Computed values

| Compound | Space group | Method | Result | experimental value |
|---|---|---|---|---|
| CaAuAs | P6_3/mmc, No. 194 | DFT (PBE) | elastic constant C44 23.16 GPa | - |
| rock-salt VN | Fm-3m | DFT (PBEsol) | elastic constant C44 129.4 GPa; Poisson's ratio (Hill average) 0.286; longitudinal speed of sound in a polycrystal 9.504 km/s; transverse speed of sound in a polycrystal 5.205 km/s; elastic Debye temperature 845.9 K | Debye temperature 420 K (B1, calorimetric, computed per mole of metal atoms, not per mole of all atoms, low-temperature specific heat); VN (Fm-3m): C44 133 GPa (film, line-focus acoustic microscopy), Poisson's ratio 0.256 (film, VRH average of measured elastic constants) |